{"formula": "TaMoCN", "sg": "Imm2", "xc": "r²SCAN+rVV10", "remark": "doubtful: it includes the strain energy of another functional's geometry", "formation energy per atom [eV per atom]": -0.78}
{"formula": "L12 VPd3", "case": "+1.6% equibiaxial strain in (111)", "xc": "DFT-HSE06", "remark": "not the ground state; without LO-TO splitting", "maximum zone-center phonon frequency (no LO-TO splitting) [1/cm]": 193}
{"formula": "Cd3BeS3Te", "sg": "P3m1", "xc": "SCAN+rVV10", "remark": "doubtful: it includes the strain energy of another functional's geometry", "formation energy per atom [eV per atom]": -0.64}
{"formula": "MnGa2S2O2", "sg": "C2", "xc": "M05-2X", "remark": "not the ground state", "theoretical energy band gap [eV]": 5.39}
{"formula": "TiSnSSe3", "sg": "Cm", "xc": "rVV10", "atomic volume [Å^3/atom]": 24.3}
{"formula": "ordered Ga0.25Al0.75As0.75Sb0.25", "sg": "R3m", "xc": "DFT (LDA)", "electron effective mass [m0]": 0.11}
{"formula": "cadmium oxide", "sg": "Pm-3n", "xc": "DFT (LDA)", "remark": "without LO-TO splitting", "maximum zone-center phonon frequency (no LO-TO splitting) [1/cm]": 565, "experiment": "CdO (rocksalt, Fm-3m): highest zone-centre phonon 262 cm⁻¹ (infrared measurements)"}
{"formula": "RbAlPH", "sg": "P6_3mc", "xc": "DFT-r2SCAN", "theoretical energy band gap [eV]": 2.54}
{"formula": "ReMoS3Te", "sg": "P3m1", "xc": "HSE06+D3(BJ)", "lowest ω_opt(Γ) (< 0 if imaginary) [1/cm]": 34.09}
{"formula": "In5AlAs2Sb4", "sg": "P3m1", "case": "-1% equibiaxial strain in (0001)", "xc": "DFT-r2SCAN", "lowest ω_opt(Γ) (< 0 if imaginary) [1/cm]": 24.50}
{"formula": "ordered Cs0.5Rb0.5MgSb", "sg": "P4mm", "xc": "DFT-PBEsol", "remark": "doubtful", "static dielectric constant κ": 12.5}
{"formula": "Pb4AsI5", "sg": "C2/m", "xc": "DFT-HSE06", "atomic volume [Å^3/atom]": 40.8}
{"formula": "K2Li2TiTe4", "sg": "C222", "xc": "r²SCAN+D3(BJ)-ATM", "remark": "doubtful", "mean high-frequency relative permittivity": 5.105, "long-wavelength index of refraction (isotropic average)": 2.259}
{"formula": "B2PSb", "sg": "R3m", "case": "+1.5% uniaxial strain along [0001]", "xc": "WC", "theoretical energy band gap [eV]": 0.20}
{"formula": "ordered Si0.5Ge0.5", "sg": "Pmma", "xc": "DFT-r2SCAN", "isotropic shear modulus μ (Hill approximation) [GPa]": 62.80, "Young's modulus (Voigt–Reuss–Hill average) [GPa]": 151.3, "ΔE relative to the ZB phase [meV per atom]": -4.01, "Poisson's ratio νH in the Hill approximation": 0.205, "Vickers hardness HV from an empirical formula [GPa]": 9.483}
{"formula": "NbWMoC3", "sg": "Amm2", "xc": "HISS", "density of states N(E) averaged over approximately EF ± 0.2 eV [states/eV per atom]": 0.377}
{"formula": "Ta2CoRu5", "sg": "I4/mmm", "xc": "r²SCAN+rVV10", "remark": "doubtful: it includes the strain energy of another functional's geometry", "mixing enthalpy with respect to Pm-3m TaCo3 and Pm-3m TaRu3 [meV per atom]": 22.59}
{"formula": "TaTiNbAu", "sg": "P4mm", "xc": "SOGGA11", "density of states N(E) averaged over approximately EF ± 0.2 eV [states/eV per atom]": 0.943, "mean Fermi velocity ⟨vF⟩ [10⁵ m/s]": 3.430}
{"formula": "FeRh2In", "sg": "P4/mmm", "case": "at 9 GPa", "xc": "DFT-HSE06", "atomic volume [Å^3/atom]": 14.4}
{"formula": "IrCu2Al3", "sg": "Cmmm", "xc": "DFT-HSE06", "atomic volume [Å^3/atom]": 13.2}
{"formula": "Ti5Pt3", "sg": "Im-3m", "xc": "DFT-HSE06", "density of states N(E) averaged over approximately EF ± 0.2 eV [states/eV per atom]": 0.649}
{"formula": "MoRuNi2", "sg": "I4/mmm", "xc": "rev-vdW-DF2", "atomic volume [Å^3/atom]": 12.5}
{"formula": "ordered Ta0.25Nb0.75CoSi", "sg": "P-43m", "xc": "DFT-r2SCAN", "electron effective mass [m0]": 0.24}
{"formula": "BeZnCd4S6", "sg": "Cm", "xc": "DFT-PBEsol", "hole conductivity effective mass (directional harmonic mean) [m0]": 0.409, "isotropic shear modulus μ (Hill approximation) [GPa]": 24.22, "Young's modulus (Voigt–Reuss–Hill average) [GPa]": 65.02, "highest phonon frequency at q = 0 for the cell used in the calculation [1/cm]": 502.3, "mixing enthalpy with respect to Cmc21 BeCd2S3 and Cmc21 ZnCd2S3 [meV per atom]": 3.472, "Poisson's ratio νH in the Hill approximation": 0.342}